Computed values

Q: What does PET-MAD-S 1.6 (machine-learned potential) give for Sr2AuP (Cmcm, #63) (remark: without LO-TO splitting)?
A: The highest optical phonon frequency at Γ is 268 cm^-1.

Task: estimate the PBE result for Sn3As4 (I-43d).
Answer: cell volume per atom 28.6 Å³/atom

Task: estimate the vdW-DF-C09 result for LaScB2O6 (R-3, #148) (uniaxially strained by +1.5% along [11-20]).
Answer: calculated E_gap 4.70 eV

Task: estimate the PBEsol result for Ca2TiNbO6 (P4/mmm, #123).
Answer: cell volume per atom 12.0 Å³/atom

Q: What does vdW-DF give for Hf2TiSe6 (R-3, #148) (+2.4% axial strain along [11-20] at fixed cross-section) (remark: doubtful)?
A: The electronic density of states near the Fermi level (within about 0.2 eV) is 0.082 states/eV per atom.

Q: What does PET-OMAD-S (machine-learned potential) give for MoPAs (Cmc21) (+1.2% uniaxial strain along [100])?
A: The strain energy is 1.123 meV per atom and the tension-positive uniaxial stress is 2.031 GPa.

In the lab, unstrained TiO2 (phase not stated) shows a refractive index of 2.49 (at 760 nm). In the lab, unstrained TiO2 (rutile, P42/mnm) shows an electronic permittivity of 7.37 (weighted mean over directions).
Q: What does PBEsol+U give for titanium dioxide (TiO2) (Pnma, #62) (shear strain of +0.75% between the [100] and [010] directions)?
A: The ε_∞ (isotropic average) is 4.074 and the n_avg (long-wavelength limit, mean over directions) is 2.018.

Task: estimate the PBEsol result for AlB2-type magnesium diboride (P6/mmm, #191) (remark: without LO-TO splitting).
Answer: highest optical phonon frequency at Γ 694 cm^-1

Task: estimate the MACE-MPA-0 (machine-learned potential) result for Al2InGaS6 (R3) (remark: without LO-TO splitting).
Answer: highest optical phonon frequency at Γ 340 cm^-1

Q: What does PBE+D3 give for PbZn3Se2Te2 (Cm)?
A: The cell volume per atom is 29.1 Å³/atom.

Q: What does SevenNet-l3i5 (machine-learned potential) give for chromium niobate (CrNbO4) (I-4m2, #119) (under biaxial strain of +1% in the (110) plane)?
A: The cell volume per atom is 12.7 Å³/atom.

Q: What does RPBE give for TaNb6N7 (P-6m2, #187) (remark: doubtful: it includes the strain energy of another functional's geometry)?
A: The E_form is -1.18 eV per atom.

Experiment gives ScCuO2 (R-3m) a volume of 12.75 Å³/atom (diffraction).
Q: What does r²SCAN+D3(BJ) give for rhombohedral ScCuO2?
A: The cell volume per atom is 12.6 Å³/atom.

Task: estimate the PET-OMat-S (machine-learned potential) result for ordered In0.6Al0.4P (I-4m2, #119) (under biaxial strain of +2% in the (001) plane).
Answer: cell volume per atom 24.4 Å³/atom

Q: What does PBEsol give for ZrNb2N3 (C2/m, #12)?
A: The electronic density of states near the Fermi level (within about 0.4 eV) is 0.413 states/eV per atom.

Q: What does revPBE+D3(BJ) give for CuMgSe2 (P-6m2, #187)?
A: The electronic density of states near the Fermi level (within about 0.4 eV) is 0.459 states/eV per atom.